Calculated properties

GGA-PBEsol run on Ni5Cu3Al4 [P3m1] finished: cell length a = 4.016 Å, unit cell dimension c = 9.924 Å, ρ = 7.091 g cm⁻³, mean NN distance = 2.433 Å, minimum first-shell coordination distance d_min of Al = 2.401 Å, distance from aluminum to the furthest atom in its first coordination sphere = 2.949 Å
PBE+U run on rhombohedral Ni3MnLi4O8 [R-3m, #166] finished: cell length a = 5.831 Å, unit cell dimension c = 14.34 Å
GGA-PBEsol run on Ga3Al2As4Sb [R3m], +1.6% biaxial strain in the (0001) plane finished: cell length a = 4.143 Å, unit cell dimension c = 49.64 Å, ρ = 4.620 g cm⁻³, mean NN distance = 2.479 Å, minimum first-shell coordination distance d_min of Ga = 2.457 Å, distance from gallium to the furthest atom in its first coordination sphere = 2.643 Å
PBE+U run on GdZrPt6 [P63/mmc] finished: cell length a = 5.795 Å, unit cell dimension c = 9.493 Å
GGA-PBEsol run on monoclinic Co4B3 [C2/c, #15], +0.5% uniaxial strain parallel to [100] finished: cell length a = 6.273 Å, cell parameter along the b axis = 4.835 Å, unit cell dimension c = 7.560 Å, ρ = 7.914 g cm⁻³, mean NN distance = 1.946 Å, minimum first-shell coordination distance d_min of Co = 1.978 Å
DFT-LDA run on hexagonal NiMnP [P-62m, #189] finished: cell length a = 5.722 Å, unit cell dimension c = 3.372 Å, ρ = 7.533 g cm⁻³, mean NN distance = 2.213 Å, minimum first-shell coordination distance d_min of Mn = 2.292 Å, distance from manganese to the furthest atom in its first coordination sphere = 2.624 Å
GGA-PBE run on hexagonal Fe3Li2TeO8 [P63mc, #186], under biaxial strain of +0.75% in the (0001) plane finished: cell length a = 6.000 Å, unit cell dimension c = 9.837 Å, ρ = 4.732 g cm⁻³, mean NN distance = 1.971 Å, minimum first-shell coordination distance d_min of Fe = 1.966 Å, distance from iron to the furthest atom in its first coordination sphere = 2.133 Å
GGA-PBEsol run on monoclinic PdNiLi4As4 [C2/m, #12], under biaxial strain of +0.5% in the (001) plane finished: cell length a = 12.64 Å, cell parameter along the b axis = 5.391 Å, unit cell dimension c = 5.041 Å, ρ = 4.761 g cm⁻³, mean NN distance = 2.522 Å, minimum first-shell coordination distance d_min of Ni = 2.374 Å
DFT-LDA run on tetragonal iron hemiboride [I4/mcm, #140] finished: cell length a = 4.944 Å, ρ = 8.235 g cm⁻³, mean NN distance = 2.081 Å [experiment: a = 5.109, c = 4.249 Å, density 7.3 g/cm³ (298 K)]
GGA-PBEsol run on cubic TiSnPb2O6 [Fm-3m, #225], pressurized to 4.5 GPa finished: cell length a = 7.928 Å, ρ = 9.025 g cm⁻³, mean NN distance = 2.117 Å, minimum first-shell coordination distance d_min of Sn = 2.030 Å, distance from tin to the furthest atom in its first coordination sphere = 2.030 Å, (V − V_0)/V_0 = -2.382 %
PBE+D3(BJ) run on tetragonal AlPd3Ti2Cl2 [I-4m2, #119] finished: cell length a = 3.364 Å, unit cell dimension c = 25.88 Å, ρ = 5.815 g cm⁻³, mean NN distance = 2.473 Å
DFT-LDA run on orthorhombic Ag3Zn [Cmmm, #65] (remark: doubtful: the k-mesh, or the interpolation on it, may be too coarse) finished: cell length a = 5.529 Å, cell parameter along the b axis = 7.957 Å, unit cell dimension c = 2.798 Å
GGA-PBE run on orthorhombic WTi [Cmmm, #65] finished: cell length a = 3.173 Å, cell parameter along the b axis = 4.542 Å, unit cell dimension c = 4.487 Å, ρ = 11.90 g cm⁻³, mean NN distance = 2.748 Å, minimum first-shell coordination distance d_min of W = 2.748 Å
PBE+D3(BJ) run on monoclinic VHfS4 [C2/m, #12], ferromagnetic order finished: cell length a = 12.68 Å, cell parameter along the b axis = 3.409 Å, unit cell dimension c = 5.919 Å, ρ = 5.223 g cm⁻³, mean NN distance = 2.412 Å, interaxial angle β in the conventional cell = 117.3 deg
r²SCAN run on tetragonal BFN [P4/mmm, #123] (remark: not the ground state) finished: cell length a = 4.032 Å, unit cell dimension c = 8.267 Å, ρ = 6.416 g cm⁻³, mean NN distance = 2.149 Å
GGA-PBEsol run on rhombohedral ordered In0.5GaAl0.5O3 [R3, #146], under biaxial strain of -3% in the (0001) plane finished: cell length a = 4.926 Å, unit cell dimension c = 13.97 Å, ρ = 6.402 g cm⁻³, mean NN distance = 1.907 Å, minimum first-shell coordination distance d_min of O = 1.882 Å, distance from oxygen to the furthest atom in its first coordination sphere = 2.241 Å
GGA-PBEsol run on monoclinic ordered W0.5Mo0.5Si2 [P2, #3] finished: cell length a = 4.581 Å, cell parameter along the b axis = 6.594 Å, unit cell dimension c = 7.933 Å, ρ = 8.152 g cm⁻³, mean NN distance = 2.557 Å, interaxial angle β in the conventional cell = 90.02 deg
GGA-PBEsol run on orthorhombic ordered Sn0.5Si0.5O2 [Cmmm, #65], -0.8% uniaxial strain parallel to [100] finished: cell length a = 6.225 Å, cell parameter along the b axis = 6.434 Å, unit cell dimension c = 2.968 Å, ρ = 5.888 g cm⁻³, mean NN distance = 1.834 Å, minimum first-shell coordination distance d_min of Si = 1.748 Å
GGA-PBEsol run on hexagonal Ti3C2Ge [P63/mmc, #194] finished: cell length a = 3.063 Å, unit cell dimension c = 17.72 Å, ρ = 5.540 g cm⁻³, mean NN distance = 2.200 Å, minimum first-shell coordination distance d_min of C = 2.073 Å, distance from carbon to the furthest atom in its first coordination sphere = 2.176 Å [experiment: a = 3.07, c = 17.76 Å, density 5.55 g/cm³ (theoretical density from lattice parameters)]
GGA-PBE run on tetragonal germanium(IV) selenide [I-42d, #122] finished: cell length a = 6.042 Å, unit cell dimension c = 9.651 Å, ρ = 4.347 g cm⁻³, mean NN distance = 2.402 Å, minimum first-shell coordination distance d_min of Se = 2.402 Å, distance from selenium to the furthest atom in its first coordination sphere = 2.402 Å [experiment: a = 5.731, c = 9.691 Å (powder X-ray diffraction); GeSe2 (layered, α-GeS2 type, P21/c): density 4.39 g/cm³]
PBE+D3(BJ) run on Hf4S5Te3 [Pm], +3% uniaxial strain along [010] finished: cell length a = 6.358 Å, cell parameter along the b axis = 3.814 Å, unit cell dimension c = 12.44 Å, ρ = 6.933 g cm⁻³, mean NN distance = 2.611 Å, minimum first-shell coordination distance d_min of Hf = 2.512 Å
GGA-PBE run on Sc5Al3N8 [Pm], Pm order with 33% unlike pairs finished: cell length a = 5.360 Å, cell parameter along the b axis = 3.090 Å, unit cell dimension c = 10.21 Å, ρ = 4.163 g cm⁻³, mean NN distance = 2.138 Å, interaxial angle β in the conventional cell = 99.92 deg
rev-vdW-DF2 run on hexagonal NbPI [P-6m2, #187], pressurized to 1.5 GPa finished: cell length a = 3.498 Å, unit cell dimension c = 12.56 Å, ρ = 6.259 g cm⁻³, mean NN distance = 2.674 Å, minimum first-shell coordination distance d_min of I = 2.832 Å, distance from iodine to the furthest atom in its first coordination sphere = 2.832 Å
GGA-PBEsol run on tetragonal VTi2HfO8 [P-4m2, #115], under biaxial strain of +2.4% in the (001) plane finished: cell length a = 3.902 Å, unit cell dimension c = 9.403 Å, ρ = 5.256 g cm⁻³, mean NN distance = 1.951 Å, minimum first-shell coordination distance d_min of V = 1.895 Å, distance from vanadium to the furthest atom in its first coordination sphere = 1.968 Å